At the DFT-r2SCAN level, Rh$_6$HfSi$_4$ (P$\bar{6}$m2) shows a states at Fermi level with spin-orbit coupling of 0.33 per eV per atom and a cohesive energy with spin-orbit coupling of 6.04 eV/atom.

At the DFT-r2SCAN level, YFe2Al (Pmma) shows a reflectance (450 nm) of 52 %, a reflectance (550 nm) of 52 %, a reflectance (633 nm) of 53 % and a reflectance (650 nm) of 54 %.

Experimentally, ErKO2 (R-3m) has a volume of 15.78 Å³/atom (diffraction). At the DFT-r2SCAN level, ErKO$_2$ (R$\bar{3}$m) shows a volume of 15.6 Å³/atom.

According to DFT-r2SCAN, MnCr$_4$Nb$_5$ (P4/mmm) has a volume of 14.8 Å³/atom.

According to DFT-r2SCAN, AlCr$_4$Hf (F$\bar{4}$3m) has a states at Fermi level with spin-orbit coupling of 1.04 per eV per atom and a cohesive energy with spin-orbit coupling of 3.80 eV/atom.

According to DFT-r2SCAN, Yb2NCl3 (P-1) has a formation energy of -2.15 eV/atom.

At the DFT-r2SCAN level, Pd$_{15}$Mn$_4$Ti (P4/mmm) shows a mean Bader basin volume (Ti) of 9.5 Å³, a mean Bader basin volume (Mn) of 10.9 Å³ and a mean Bader basin volume (Pd) of 16.2 Å³.

According to r²SCAN+U, Tl2Nb6VCl18 (R-3) has an electron density of states mass of 16 m_e, an effective density of conduction states at 300 K of 1.6e+21 per cm³, a distance to the next conduction band of its spin of 0.00 eV, a distance to the conduction bottom of the other spin of 0.00 eV, a hole mass of 1.1 m_e and a hole density of states mass of 1.0 m_e.